Simulation summary

Task: estimate the HSE06 hybrid DFT result for In3AlPAs3 (R3m) (-1.5% uniaxial strain along [1-100]).
Answer: average Poisson strain 0.400 %

Q: What does PBE0 give for Si<sub>5</sub>C<sub>3</sub> (I-42m)?
A: The theoretical lowest direct bandgap is 1.587 eV.

Task: estimate the rVV10 result for ZrNbV<sub>4</sub> (F-43m).
Answer: atomic volume 16 Å³ per atom

Q: What does DFT (PBEsol) give for Cs<sub>2</sub>SrPb<sub>2</sub>Se<sub>4</sub> (C2/m)?
A: The direction-averaged hole mass m<sub>h</sub> (harmonic mean) is 0.952 m₀, the G<sub>H</sub> is 9.53 GPa, the Hill Young's modulus E<sub>H</sub> is 24.59 GPa, the ν<sub>VRH</sub> is 0.291 and the speed of sound (longitudinal, polycrystalline) is 2.387 km/s.

Task: estimate the DFT-LDA result for TiVGe (I4/mmm) (remark: doubtful: it includes the strain energy of another functional's geometry).
Answer: formation energy from the elements -0.6 eV per atom

Task: estimate the DD-RSH-CAM result for Ba<sub>2</sub>ZrSnO<sub>6</sub> (Fm-3m).
Answer: theoretical band-gap energy 7.4 eV
In the lab, BaZr0.5Sn0.5O3 (alloy, Pm-3m) shows a band gap of 4.2 eV (UV-vis diffuse reflectance at room temperature).

Q: What does WC give for Sc<sub>2</sub>ZnGa (Fm-3m)?
A: The DOS within ~0.2 eV of E<sub>F</sub> is 0.691 states/eV per atom and the Fermi-surface average of v<sub>F</sub> is 3.025 10⁵ m/s.

Q: What does r2SCAN+D3(BJ) give for alpha-NO<sub>2</sub> (remark: doubtful)?
A: The atomic volume is 13 Å³ per atom.
In experiments on it, the volume is 12.94 Å³/atom (100 K, diffraction).

Q: What does PET-MAD-S 1.6 (machine-learned potential) give for ordered AlP<sub>0.75</sub>Sb<sub>0.25</sub> (R3m)?
A: The mean κ<sub>lat</sub> (T = 300 K) is 30.57 W/(m K), the κ<sub>lat</sub> ⊥ c at 300 K is 40.18 W/(m K) and the average κ<sub>L</sub> at 300 K (isotopically pure) is 30.81 W/(m K).

Task: estimate the r2SCAN meta-GGA result for L12 Mn<sub>3</sub>Ge (ε<sub>biax</sub> = +2% in the (001) plane) (remark: doubtful; without LO-TO splitting).
Answer: top zone-centre optical mode 264 cm^-1

Task: estimate the DFT (PBEsol) result for ScW5 (Cmmm).
Answer: bulk modulus B<sub>0</sub> 250 GPa

Task: estimate the DFT (PBEsol) result for K<sub>2</sub>Li<sub>2</sub>SeTe (P4mm).
Answer: minimum optical phonon frequency ω<sub>min</sub> at the Γ point (imaginary modes negative) 79.24 cm^-1, average high-frequency dielectric constant 4.390, long-wavelength refractive index n<sub>∞</sub> averaged over polarisation directions 2.095 and extraordinary minus ordinary refractive index -0.068

Task: estimate the DFT (PBEsol) result for Be<sub>2</sub>MgHgSe<sub>4</sub> (I-4).
Answer: effective mass of electrons 0.17 m₀

Q: What does MACE-MPA-0 (machine-learned potential) give for TiHfSb (I4mm)?
A: The bulk modulus B<sub>0</sub> is 134 GPa.

Q: What does DFT (PBEsol) give for MgHgTe2 (Pmn21)?
A: The effective mass of electrons is 0.07 m₀.

Q: What does PET-OMat-S (machine-learned potential) give for HfN (P6<sub>3</sub>/mmc)?
A: The formation energy from the elements is -1.8 eV per atom.
Measurements on HfN (NaCl type, Fm-3m) find a formation enthalpy of -369.4 kJ/mol.

Task: estimate the EAM (force field) result for Ti<sub>2</sub>CuAg<sub>3</sub> (P-6m2) (ε<sub>biax</sub> = +1.5% in the (11-20) plane).
Answer: atomic volume 17 Å³ per atom

Q: What does DFT (PBEsol) give for AgPdSn (Imm2)?
A: The ν<sub>VRH</sub> is 0.420, the speed of sound (longitudinal, polycrystalline) is 3.786 km/s, the speed of sound (shear waves, polycrystal) is 1.409 km/s and the Debye temperature (elastic) is 183.0 K.

Q: What does MACE-MPA-0 (machine-learned potential) give for Si<sub>3</sub>CGe<sub>2</sub> (I-4m2) (remark: doubtful: it relaxed to a cell whose proportions differ from the given one's by over 8%)?
A: The minimum optical phonon frequency ω<sub>min</sub> at the Γ point (imaginary modes negative) is 85.81 cm^-1.

Task: estimate the optB88-vdW result for Na<sub>3</sub>CuAgAuC<sub>6</sub> (Cm).
Answer: formation energy from the elements 0.3 eV per atom

Q: What does PET-MAD-S 1.6 (machine-learned potential) give for Zr<sub>3</sub>InB (Pm-3m)?
A: The atomic volume is 20 Å³ per atom.

Q: What does r2SCAN meta-GGA give for epsilon-TaN (P-62m)?
A: The cell length a is 5.201 Å, the cell length c is 2.910 Å, the mass per unit volume is 14.25 g/cm3 and the average distance from each atom to its closest neighbor is 2.082 Å.
In the lab, it shows a = 5.191, c = 2.906 Å (ε, hexagonal) and a density of 13.8 g/cm³ (ε, hexagonal).

Q: What does BEEF-vdW give for LaNaOS (P4/nmm) (remark: without LO-TO splitting)?
A: The top zone-centre optical mode is 463 cm^-1.

Q: What does HSE06 hybrid DFT give for InBAl<sub>3</sub>Sb<sub>5</sub> (Imm2)?
A: The theoretical lowest direct bandgap is 0.585 eV.

Task: estimate the PET-OMat-S (machine-learned potential) result for Mn<sub>2</sub>CoZn (P4mm).
Answer: minimum optical phonon frequency ω<sub>min</sub> at the Γ point (imaginary modes negative) 160.2 cm^-1

Task: estimate the DFT (PBEsol) result for K3GeSe3 (C2/m) (-2.4% biaxial strain in the (010) plane).
Answer: static dielectric constant ε<sub>0</sub> 9

Q: What does SevenNet-l3i5 (machine-learned potential) give for ordered W<sub>0.5</sub>Mo<sub>1.5</sub>Ta (Cmm2)?
A: The formation energy from the elements is -0.1 eV per atom.

Q: What does rVV10 give for Ti<sub>2</sub>IClBr<sub>4</sub> (Pm) (remark: without LO-TO splitting)?
A: The top zone-centre optical mode is 328 cm^-1.

Q: What does HSE06 hybrid DFT give for TaNb<sub>2</sub>Mo<sub>3</sub> (P4/mmm)?
A: The theoretical band-gap energy is 0.0 eV.

Q: What does DFT (PBEsol) give for ordered PbS<sub>0.75</sub>Se<sub>0.25</sub> (Pmmm)?
A: The formation energy from the elements is -0.5 eV per atom.

Task: estimate the BEEF-vdW result for NaLiAg<sub>2</sub>Sr<sub>2</sub>S<sub>4</sub> (Cm).
Answer: theoretical band-gap energy 1.6 eV

Q: What does PET-OMAD-S (machine-learned potential) give for Ca<sub>2</sub>MgAsSb (Cmc2<sub>1</sub>) (at p = 4 GPa)?
A: The atomic volume is 25 Å³ per atom.